According to LDA, NbNi6Te2 (I4mm) (compare: mixture) has a calculated LDA band gap of 0.00 eV.

According to LDA, SiZr3 (P42/n) (compare: mixture) has a calculated LDA band gap of 0.00 eV. When SiZr3 (P42/n) is measured, the band gap is 0 eV (Ti3P type, a metal, no gap).

At the LDA level, GaNiY2 (P21/m) (compare: elements) shows a calculated LDA band gap of 0.00 eV.

At the LDA level, PdSe2 (C2/c) (compare: elements) shows a calculated LDA band gap of 0.00 eV. Experimentally, PdSe2 (layered pentagonal, Pbca) has a band gap of 0.5 eV (optical transmission and reflection).

According to LDA, Nb3Se8W (Cm) (compare: mixture) has a calculated LDA band gap of 0.00 eV.

According to LDA, B3NTi3 (Cmcm) (compare: mixture) has a calculated LDA band gap of 0.00 eV.

At the LDA level, hexagonal close-packed Lu (compare: elements) shows a calculated LDA band gap of 0.00 eV. In the lab, it shows a band gap of 0 eV (a metal, no gap).

According to LDA, NbO6Ti2 (P-31m) (compare: mixture) has a calculated LDA band gap of 0.00 eV.